DFT results

DFT (PBEsol) run on rhombohedral Co3IrGeSi3 [R3] finished: single-crystal elastic constant C44 = 98.40 GPa, isotropic Poisson ratio (VRH) = 0.316, longitudinal wave speed cL in a polycrystal = 6.240 km/s, shear sound speed (polycrystalline) = 3.239 km/s, θD from elastic constants = 476.4 K
DFT (PBEsol) run on CsCl-type HgCa finished: single-crystal elastic constant C44 = 31.76 GPa, isotropic Poisson ratio (VRH) = 0.267, longitudinal wave speed cL in a polycrystal = 3.078 km/s, shear sound speed (polycrystalline) = 1.735 km/s, θD from elastic constants = 194.1 K
DFT (PBE) run on Fe [Fm-3m] (remark: doubtful) finished: single-crystal elastic constant C44 = 241.9 GPa, isotropic Poisson ratio (VRH) = 0.249, longitudinal wave speed cL in a polycrystal = 7.571 km/s, shear sound speed (polycrystalline) = 4.379 km/s, θD from elastic constants = 664.2 K; vs experiment: Fe (Im-3m): longitudinal speed of sound 5900 m/s, or 5.9 km/s (typical value), Debye temperature 477 K (compiled low-temperature limit); Fe (bcc, Im-3m): transverse speed of sound 3.236 km/s (polycrystal); Fe (α, Im-3m): Poisson's ratio 0.28 (293 K)
r2SCAN meta-GGA run on B2 AgSc finished: single-crystal elastic constant C44 = 47.39 GPa, isotropic Poisson ratio (VRH) = 0.322, longitudinal wave speed cL in a polycrystal = 4.641 km/s, shear sound speed (polycrystalline) = 2.378 km/s, θD from elastic constants = 292.2 K
MACE-MPA-0 (machine-learned potential) run on tetragonal FeCa2O2Cl2 [I4/mmm] finished: single-crystal elastic constant C44 = 20.92 GPa, isotropic Poisson ratio (VRH) = 0.338, longitudinal wave speed cL in a polycrystal = 5.851 km/s, shear sound speed (polycrystalline) = 2.893 km/s, θD from elastic constants = 377.1 K
WC run on tetragonal ordered Sn0.25Si0.75 [P-4m2] finished: single-crystal elastic constant C44 = 55.39 GPa
DFT (PBEsol) run on SiGe [P63mc], on the lattice of SiSn finished: single-crystal elastic constant C44 = 33.73 GPa, isotropic Poisson ratio (VRH) = -0.079, longitudinal wave speed cL in a polycrystal = 4.820 km/s, shear sound speed (polycrystalline) = 3.531 km/s, θD from elastic constants = 378.4 K
r2SCAN meta-GGA run on cristobalite-type GeO2 [P4_12_12] finished: single-crystal elastic constant C44 = 46.68 GPa
RPBE+SOC run on cubic titanium nitride TiN [Fm-3m], on the lattice of ZrN finished: single-crystal elastic constant C44 = 119.2 GPa, isotropic Poisson ratio (VRH) = 0.152, longitudinal wave speed cL in a polycrystal = 6.459 km/s, shear sound speed (polycrystalline) = 4.137 km/s, θD from elastic constants = 585.9 K; vs experiment: unstrained TiN (B1, Fm-3m): Debye temperature 636 K (calorimetric, computed per mole of metal atoms only, low-temperature specific heat); unstrained TiN (cubic, Fm-3m): Poisson's ratio 0.19
SevenNet-l3i5 (machine-learned potential) run on Ga3LuO6 [R3] finished: single-crystal elastic constant C44 = 60.88 GPa, isotropic Poisson ratio (VRH) = 0.327, longitudinal wave speed cL in a polycrystal = 5.944 km/s, shear sound speed (polycrystalline) = 3.014 km/s, θD from elastic constants = 453.5 K
PET-OMat-S+D3(BJ) (machine-learned potential) run on rhombohedral ZnCd3S3Se [R3m] finished: single-crystal elastic constant C44 = 16.49 GPa
DFT (PBEsol) run on tetragonal Cd [I4/mmm] finished: single-crystal elastic constant C44 = 30.09 GPa
PET-OMat-S+D3(BJ) (machine-learned potential) run on Ga2AsSb [P3m1] finished: single-crystal elastic constant C44 = 24.16 GPa, isotropic Poisson ratio (VRH) = 0.275, estimated Vickers hardness (empirical correlation) = 4.560 GPa, longitudinal wave speed cL in a polycrystal = 4.247 km/s, shear sound speed (polycrystalline) = 2.368 km/s, θD from elastic constants = 265.3 K
PET-OMat-S+D3(BJ) (machine-learned potential) run on trigonal zinc tin sulfide ZnSnS3 [P3m1], started as P3m1 finished: single-crystal elastic constant C44 = 6.12 GPa
vdW-DF-cx run on rock salt HfN [Fm-3m] finished: single-crystal elastic constant C44 = 118.1 GPa, isotropic Poisson ratio (VRH) = 0.262, longitudinal wave speed cL in a polycrystal = 5.974 km/s, shear sound speed (polycrystalline) = 3.394 km/s, θD from elastic constants = 496.8 K; vs experiment: C44 150 GPa (295 K, neutron scattering), Poisson's ratio 0.28 (sound velocity), Debye temperature 291 K (NaCl type, 298 K, diffraction, X-ray Debye-Waller factors)
MACE-MPA-0 (machine-learned potential) run on hexagonal In2CdGeO6 [P-6m2] finished: single-crystal elastic constant C44 = 34.61 GPa, isotropic Poisson ratio (VRH) = 0.348, longitudinal wave speed cL in a polycrystal = 4.381 km/s, shear sound speed (polycrystalline) = 2.116 km/s, θD from elastic constants = 295.1 K
EAM (force field) run on CoAgAl2 [P3m1] (remark: doubtful: it relaxed to a cell whose proportions differ from the given one's by over 8%) finished: single-crystal elastic constant C44 = 29.80 GPa
Stillinger-Weber (force field) run on trigonal ordered Cd0.25Zn0.75Se [P3m1], on the lattice of CdZn3S4 finished: single-crystal elastic constant C44 = 48.91 GPa
PET-OMAD-S (machine-learned potential) run on trigonal Ti2Hf4CN5 [P-3m1] finished: single-crystal elastic constant C44 = 114.4 GPa, isotropic Poisson ratio (VRH) = 0.255, longitudinal wave speed cL in a polycrystal = 6.207 km/s, shear sound speed (polycrystalline) = 3.560 km/s, θD from elastic constants = 531.8 K
PBE+D3(BJ) run on trigonal AlInPSb [P3m1] finished: single-crystal elastic constant C44 = 22.28 GPa, isotropic Poisson ratio (VRH) = 0.288, estimated Vickers hardness (empirical correlation) = 4.349 GPa, longitudinal wave speed cL in a polycrystal = 4.652 km/s, shear sound speed (polycrystalline) = 2.540 km/s, θD from elastic constants = 279.8 K
SevenNet-l3i5+D3(BJ) (machine-learned potential) run on rhombohedral lead hafnium zirconium oxide Pb2HfZrO6 [R3m] finished: single-crystal elastic constant C44 = 47.06 GPa
MACE-MPA-0 (machine-learned potential) run on trigonal mercury zinc oxide HgZn2O3 [P3m1] finished: single-crystal elastic constant C44 = 16.72 GPa, isotropic Poisson ratio (VRH) = 0.387, longitudinal wave speed cL in a polycrystal = 4.329 km/s, shear sound speed (polycrystalline) = 1.862 km/s, θD from elastic constants = 258.8 K
SevenNet-0 (machine-learned potential) run on rhombohedral hafnium aluminum carbide Hf6AlC7 [R-3m] finished: single-crystal elastic constant C44 = 139.6 GPa, isotropic Poisson ratio (VRH) = 0.263, longitudinal wave speed cL in a polycrystal = 6.088 km/s, shear sound speed (polycrystalline) = 3.451 km/s, θD from elastic constants = 496.0 K
PET-OMAD-S (machine-learned potential) run on trigonal AlIn2PSb2 [P3m1] finished: single-crystal elastic constant C44 = 21.43 GPa, isotropic Poisson ratio (VRH) = 0.293, estimated Vickers hardness (empirical correlation) = 3.645 GPa, longitudinal wave speed cL in a polycrystal = 4.066 km/s, shear sound speed (polycrystalline) = 2.201 km/s, θD from elastic constants = 236.7 K
MACE-MPA-0 (machine-learned potential) run on SnCSi6 [R3m] finished: single-crystal elastic constant C44 = 30.03 GPa, isotropic Poisson ratio (VRH) = 0.328, estimated Vickers hardness (empirical correlation) = 4.310 GPa, longitudinal wave speed cL in a polycrystal = 5.830 km/s, shear sound speed (polycrystalline) = 2.948 km/s, θD from elastic constants = 369.3 K
r2SCAN meta-GGA run on fcc Au finished: single-crystal elastic constant C44 = 26.35 GPa, isotropic Poisson ratio (VRH) = 0.443, longitudinal wave speed cL in a polycrystal = 3.115 km/s, shear sound speed (polycrystalline) = 0.999 km/s, θD from elastic constants = 130.2 K; vs experiment: C44 40 GPa (single crystal), Poisson's ratio 0.42, longitudinal speed of sound 3.24 km/s (polycrystal, 295 K), transverse speed of sound 1.2 km/s (polycrystal, 295 K), Debye temperature 165 K (compiled low-temperature limit)
MACE-MPA-0 (machine-learned potential) run on Na3Bi2PS6 [P-3m1] finished: single-crystal elastic constant C44 = 26.55 GPa, isotropic Poisson ratio (VRH) = 0.238, longitudinal wave speed cL in a polycrystal = 4.178 km/s, shear sound speed (polycrystalline) = 2.450 km/s, θD from elastic constants = 285.6 K
SevenNet-0 (machine-learned potential) run on LaYAl2O6 [P-3m1] finished: single-crystal elastic constant C44 = 106.6 GPa, isotropic Poisson ratio (VRH) = 0.355, longitudinal wave speed cL in a polycrystal = 6.803 km/s, shear sound speed (polycrystalline) = 3.228 km/s, θD from elastic constants = 460.7 K
MACE-MPA-0 (machine-learned potential) run on Y6ZnInC2 [P4/mmm] finished: single-crystal elastic constant C44 = 50.09 GPa
MEAM (force field) run on tetragonal Fe3Co2Ni intermetallic [P4/mmm] finished: single-crystal elastic constant C44 = 140.0 GPa
PET-MAD-S 1.6+D3(BJ) (machine-learned potential) run on wurtzite GaN finished: single-crystal elastic constant C44 = 94.00 GPa, isotropic Poisson ratio (VRH) = 0.260, estimated Vickers hardness (empirical correlation) = 16.60 GPa, longitudinal wave speed cL in a polycrystal = 7.416 km/s, shear sound speed (polycrystalline) = 4.222 km/s, θD from elastic constants = 623.2 K; vs experiment: C44 105 GPa (wurtzite, single crystal, bulk), Poisson's ratio 0.255 (isotropic average of measured elastic constants), Knoop hardness 10.8 GPa (wurtzite, 300 K), longitudinal speed of sound 7.8 km/s (from the single-crystal elastic constants), transverse speed of sound 4.444 km/s (single crystal, average of measured single-crystal elastic constants), Debye temperature 600 K (wurtzite)
r2SCAN+rVV10 run on Cu3Au-type Pt3Cd finished: single-crystal elastic constant C44 = 81.88 GPa, isotropic Poisson ratio (VRH) = 0.374, longitudinal wave speed cL in a polycrystal = 4.085 km/s, shear sound speed (polycrystalline) = 1.833 km/s, θD from elastic constants = 244.3 K